First-principles data

compound, symmetry, case, theory, result, experiment
yttrium orthoniobate, P21/c, -, DFT (r2SCAN), crystallographic density D_x 5.187 g/cm^3; mean nearest-neighbour distance 2.010 Å; a-axis lattice constant 5.836 Å; b lattice parameter 4.970 Å; lattice parameter c 5.786 Å; conventional unit cell angle β 110.3 deg, YNbO4 (C2/c): density 5.52 g/cm³
PtCoNi2B2, Fmm2, -, DFT (PBE), crystallographic density D_x 11.16 g/cm^3; mean nearest-neighbour distance 2.169 Å; a-axis lattice constant 4.419 Å; b lattice parameter 7.238 Å; lattice parameter c 7.312 Å; average distance from the Pt site to its 15 nearest neighbors 2.564 Å, -
ordered In0.5Al0.5Te, R-3m, -, DFT (PBE), crystallographic density D_x 5.638 g/cm^3; mean nearest-neighbour distance 2.983 Å; a-axis lattice constant 4.160 Å; lattice parameter c 23.41 Å; average distance from the In site to its 6 nearest neighbors 3.363 Å, -
zinc-blende magnesium monoxide, -, -, DFT (PBEsol), crystallographic density D_x 2.798 g/cm^3; mean nearest-neighbour distance 1.981 Å; a-axis lattice constant 4.574 Å; average distance from the Mg site to its 4 nearest neighbors 1.981 Å, "MgO (periclase, Fm-3m): density 3.58 g/cm³ (298 K)"
In2NP, P-6m2, -, r2SCAN+D3(BJ), crystallographic density D_x 4.613 g/cm^3; mean nearest-neighbour distance 2.280 Å; a-axis lattice constant 3.948 Å; lattice parameter c 7.322 Å; average distance from the In site to its 3 nearest neighbors 2.280 Å, -
CdHgZnSe3, P3m1, -, DFT (PBE), crystallographic density D_x 6.077 g/cm^3; mean nearest-neighbour distance 2.589 Å; a-axis lattice constant 4.288 Å; lattice parameter c 10.56 Å; average distance from the Se site to its 4 nearest neighbors 2.633 Å, -
PbFCl-type BaFI, -, -, DFT (r2SCAN), crystallographic density D_x 5.364 g/cm^3; mean nearest-neighbour distance 2.997 Å; a-axis lattice constant 4.671 Å; average distance from the I site to its 9 nearest neighbors 3.647 Å, "a = 4.66, c = 7.95 Å (E0_1 type); BaFI (P4/nmm): density 5.45 g/cm³ (Eu-doped)"
In2GaN3, Cmc21, -, DFT (PBEsol), crystallographic density D_x 6.767 g/cm^3; mean nearest-neighbour distance 2.018 Å; a-axis lattice constant 10.27 Å; b lattice parameter 5.922 Å; lattice parameter c 5.511 Å; average distance from the Ga site to its 4 nearest neighbors 1.953 Å, -
CdZnSnO4, Pmc21, at p = 16 GPa, DFT (PBE), crystallographic density D_x 7.630 g/cm^3; mean nearest-neighbour distance 2.072 Å; shortest Cd nearest-neighbour distance 2.177 Å; longest Cd–X distance (X = first-shell neighbor) 2.418 Å; ΔV/V_0 -16.77 %, -
GaBPAs, R3m, -, DFT (r2SCAN), crystallographic density D_x 4.570 g/cm^3; mean nearest-neighbour distance 2.096 Å; a-axis lattice constant 3.618 Å; lattice parameter c 17.92 Å; average distance from the B site to its 4 nearest neighbors 2.135 Å, -
SnPb3Si, R3m, -, DFT (LDA), crystallographic density D_x 7.467 g/cm^3; mean nearest-neighbour distance 2.753 Å; a-axis lattice constant 4.556 Å; lattice parameter c 57.03 Å; average distance from the Pb site to its 4 nearest neighbors 2.833 Å, -
wurtzite magnesium telluride, P63mc, -, DFT (PBEsol), crystallographic density D_x 3.775 g/cm^3; mean nearest-neighbour distance 2.788 Å; a-axis lattice constant 4.562 Å; lattice parameter c 7.414 Å; average distance from the Mg site to its 4 nearest neighbors 2.789 Å, "density 3.85 g/cm³ (wurtzite), a = 4.53, c = 7.38 Å (wurtzite)"
Pb2TiSnO6, Fm-3m, under uniaxial strain of +2% in the [110] direction, DFT (PBE), crystallographic density D_x 8.402 g/cm^3; mean nearest-neighbour distance 2.140 Å; shortest Pb nearest-neighbour distance 2.742 Å; longest Pb–X distance (X = first-shell neighbor) 2.992 Å; average transverse strain -0.538 %, -
CaMg2Sb2, P-3m1, -, DFT (PBEsol), crystallographic density D_x 3.960 g/cm^3; mean nearest-neighbour distance 2.920 Å; a-axis lattice constant 4.643 Å; lattice parameter c 7.461 Å; average distance from the Sb site to its 7 nearest neighbors 3.019 Å, "density 3.95 g/cm³ (Al2CaSi2 type, direct density measurement), a = 4.649, c = 7.561 Å (polycrystal, powder X-ray diffraction)"
CoNi2B3, C2/m, -, DFT (r2SCAN), crystallographic density D_x 7.403 g/cm^3; mean nearest-neighbour distance 1.927 Å; a-axis lattice constant 7.241 Å; b lattice parameter 2.902 Å; lattice parameter c 8.912 Å; conventional unit cell angle β 90.14 deg, -
In2GaSe3, P-3m1, -, DFT (PBEsol), crystallographic density D_x 6.444 g/cm^3; mean nearest-neighbour distance 2.834 Å; a-axis lattice constant 4.034 Å; lattice parameter c 9.803 Å; average distance from the Se site to its 6 nearest neighbors 2.846 Å, -
Mn6AlSi, Pm-3, -, DFT (PBE), crystallographic density D_x 7.117 g/cm^3; mean nearest-neighbour distance 2.271 Å; a-axis lattice constant 4.477 Å; average distance from the Mn site to its 14 nearest neighbors 2.602 Å, -
TaNb, Cmmm, -, DFT (PBE), crystallographic density D_x 12.46 g/cm^3; mean nearest-neighbour distance 2.870 Å; a-axis lattice constant 3.315 Å; b lattice parameter 4.696 Å; lattice parameter c 4.687 Å; average distance from the Nb site to its 8 nearest neighbors 2.872 Å, -
Zr6C5N, C2/m, -, DFT (LDA), crystallographic density D_x 6.959 g/cm^3; mean nearest-neighbour distance 2.310 Å; a-axis lattice constant 5.663 Å; b lattice parameter 9.809 Å; lattice parameter c 5.662 Å; conventional unit cell angle β 109.5 deg, -
cobalt metal, Fm-3m, -, DFT (PBE), crystallographic density D_x 8.915 g/cm^3; mean nearest-neighbour distance 2.495 Å; a-axis lattice constant 3.528 Å; average distance from the Co site to its 12 nearest neighbors 2.495 Å, "density 8.7 g/cm³ (α, fcc, high-temperature phase), a = 3.552 Å (fcc, 298 K, metastable phase)"
ordered CsI0.5Br0.5, Fm-3m, "(001) biaxial strain, ε = -1.6%", DFT (PBEsol), crystallographic density D_x 4.730 g/cm^3; mean nearest-neighbour distance 3.778 Å; shortest I nearest-neighbour distance 3.778 Å; longest I–X distance (X = first-shell neighbor) 3.778 Å; ε_zz (z normal to the (001) plane) 0.954 %, -
2H-copper aluminum dioxide, P63/mmc, -, DFT (PBEsol), crystallographic density D_x 5.124 g/cm^3; mean nearest-neighbour distance 1.869 Å; a-axis lattice constant 2.851 Å; lattice parameter c 11.29 Å; average distance from the Al site to its 6 nearest neighbors 1.908 Å, "a = 2.863, c = 11.314 Å (delafossite, 2H); CuAlO2 (rhombohedral, R-3m): density 5.104 g/cm³ (X-ray)"
LaRuSi3, I4mm, -, DFT (PBE), crystallographic density D_x 5.909 g/cm^3; mean nearest-neighbour distance 2.529 Å; a-axis lattice constant 4.269 Å; lattice parameter c 9.999 Å; average distance from the Ru site to its 5 nearest neighbors 2.381 Å, "a = 4.264 Å (single crystal, 300 K, single-crystal X-ray diffraction)"
BaAu2ZrSe4, Imm2, -, DFT (PBE), crystallographic density D_x 6.122 g/cm^3; mean nearest-neighbour distance 2.669 Å; a-axis lattice constant 5.213 Å; b lattice parameter 5.403 Å; lattice parameter c 18.07 Å; average distance from the Ba site to its 5 nearest neighbors 3.313 Å, -